First-principles data

DFT (r2SCAN) run on Nb5V13Au9C12 in P3m1 finished: theoretical energy gap = 0.0 eV
DFT (r2SCAN) run on Cs2AgVSe2S2 in Fdd2 finished: net magnetization = 0.0 μB/atom
DFT (r2SCAN) run on LiDyOF2 in Cmcm finished: G = 42 GPa, elastic modulus = 108 GPa
an estimate of Ce³⁺'s light (r2SCAN+U ΔSCF and a learned potential's force constants, scaled to measurement) run on CaMgW2O8 in P-4n2 finished: estimated Ce³⁺ 5d→4f emission energy = 3.28 eV
r2SCAN+rVV10 run on (0 1 0)-oriented Cs2Cu2TiGeO6 surface in P2/c finished: ionization potential (semilocal DFT) = 1.98 eV, semilocal EA = 0.57 eV
DFT (r2SCAN) run on ScHfFe4 in P63mc finished: largest site-resolved magnetic moment = 2.54 μ_B, saturation magnetization = 0.95 T, magnitude of the spin polarisation of the Fermi-level density of states = 28 %, magnetic energy difference ΔE = E_other − EFM (lowest-energy other order) = 142 meV per magnetic atom
DFT (r2SCAN) run on Ba2GeN2 in P42/mbc, (001) surface finished: surface formation energy = 0.3 J m-2
r2SCAN+rVV10 run on Tl2ThTe3 in P63/mcm finished: B0 = 31 GPa
r2SCAN+rVV10 run on Zn4Se3Cl2 in I-4m2 finished: G = 19 GPa, elastic modulus = 49 GPa
BEEF-vdW, on RPBE's structures run on (0 0 1)-oriented K3Ir6Ge5Si surface in Imm2, slab: large (remark: relaxed again to a c axis 10% longer than its try's) finished: E_ads(H) from BEEF-vdW = -0.49 eV, BEEF-vdW-computed energy of adsorption for CO = -0.42 eV, ΔE_H* − ΔE_CO* (BEEF-vdW) = -0.07 eV
r2SCAN+rVV10 run on Ba2MgIn2Se6 in C2/m finished: theoretical Eg^dir = 1.75 eV
RPBE run on (0 1 1)-oriented Co2Ir5Ge surface in Amm2, slab: large finished: E_ads(N) from RPBE = -0.04 eV, E_ads(O) from RPBE = 0.70 eV, ΔE_N* − ΔE_O* (RPBE) = -0.75 eV
r2SCAN+U run on Mn2Si2O5(TeO3) in Cm, neutral O vacancy finished: M_tot(with vacancy) − M_tot(pristine) = 0.00 μ_B
DFT (r2SCAN) run on ScTi15O32 in I-4m2 finished: E_f = -3.3 eV per atom
hybrid DFT (HSE06) run on Cu3PaSe4 in P-43m finished: theoretical Eg^dir = 1.30 eV, theoretical Eg^SOC = 1.25 eV
DFT (PBEsol) run on WIr in P2/m finished: average volume per atom = 15 A^3/atom; vs experiment: WIr (Pmma): volume = 14.78 Å³/atom (diffraction)